Simulation summary

| compound | symmetry | functional | magnetization M [μ_B/atom] | measured |
|---|---|---|---|---|
| tetragonal Li$_2$ZnAlSi$_2$ | P-4m2, No. 115 | DFT-r2SCAN | 0.00 | - |
| orthorhombic GeSe | Pmmn, No. 59 | optB86b-vdW | 0.00 | - |
| La2Al | I4/mcm | DFT-r2SCAN | 0.00 | - |
| monoclinic Ti(SeO$_3$)$_2$ | P2$_1$/c, No. 14 | DFT-r2SCAN | 0.00 | - |
| CdGa$_2$O$_4$ spinel | - | DFT-r2SCAN | 0.00 | - |
| Li2MgCd | Fm-3m | DFT-r2SCAN | 0.00 | - |
| tetragonal PdPtSn$_4$ | P4/mmm, No. 123 | DFT-r2SCAN | 0.00 | - |
| hexagonal PaOsSn | P-62m, No. 189 | DFT-r2SCAN | 0.00 | - |
| cubic YH$_3$ | Pm-3n, No. 223 | DFT-r2SCAN | 0.00 | - |
| ZnGa2SiP4 | I-42m | r²SCAN+rVV10 | 0.00 | - |
| Th2AsON | P3m1 | DFT-HSE06 | 0.00 | - |
| ZrCl | P-3m1 | optB86b-vdW | 0.00 | - |
| Ca3MgSi2 | P21/m | r²SCAN+rVV10 | 0.00 | - |
| NaInSiO4 | Pnma | r²SCAN+rVV10 | 0.00 | - |
| rhombohedral ScOF | R-3m, No. 166 | r²SCAN+D4 | 0.00 | - |
| orthorhombic GeTe | Cmc2$_1$, No. 36 | r²SCAN+rVV10 | 0.00 | - |
| rhombohedral Ba$_2$CaWO$_6$ | R-3, No. 148 | DFT-r2SCAN | 0.00 | - |
| ilmenite NiTiO3 | R-3 | r²SCAN+U | 0.00 | saturation moment per atom 0.446 μB (in a saturating field, 1.5 K, pulsed-field magnetisation) |
| tetragonal Cs$_4$BaI$_6$ | I4/mmm, No. 139 | r²SCAN+rVV10 | 0.00 | - |
| monoclinic Hg$_3$RhSe$_2$F$_5$ | C2/m, No. 12 | r²SCAN+D4 | 0.00 | - |
| triclinic Cs$_2$AuCl$_4$ | P-1, No. 2 | rev-vdW-DF2 | 0.00 | - |
| monoclinic SbOBr | P2$_1$, No. 4 | r²SCAN+rVV10 | 0.00 | - |
| trigonal Ti$_2$PoO$_6$ | P-31m, No. 162 | r²SCAN+rVV10 | 0.00 | - |
| tetragonal ordered Ge$_{0.2}$Si$_{0.8}$C | I-4, No. 82 | DFT-r2SCAN | 0.00 | - |
| trigonal ordered Na$_{0.5}$Li$_{0.5}$NbO$_3$ | P-31c, No. 163 | DFT-r2SCAN | 0.00 | - |
| orthorhombic AgPO$_3$ | P2$_1$2$_1$2$_1$, No. 19 | DFT-r2SCAN | 0.00 | - |
| tetragonal Mg$_2$PtH$_2$ | I4/mmm, No. 139 | DFT-r2SCAN | 0.00 | - |
| tetragonal Rb$_2$HgO$_2$ | I4/mmm, No. 139 | DFT-r2SCAN | 0.00 | - |
| FeOCl-type ScOCl | - | DFT-HSE06 | 0.00 | - |
| SrNiSi2 | Cmcm | DFT-r2SCAN | 0.00 | - |
| orthorhombic TiBeB$_4$ | Immm, No. 71 | DFT-r2SCAN | 0.00 | - |
| tetragonal NaPt$_2$Al | I4/mmm, No. 139 | DFT-r2SCAN | 0.00 | - |